First-principles data

We ran vdW-DF2 on CSnTi2 MAX phase in P63/mmc, hexagonal and found that its bulk elastic modulus is 112 GPa. When CSnTi2 (P63/mmc) is measured, the bulk modulus is 152 GPa (211 MAX phase, hexagonal, powder, 300 K, high-pressure synchrotron XRD in DAC).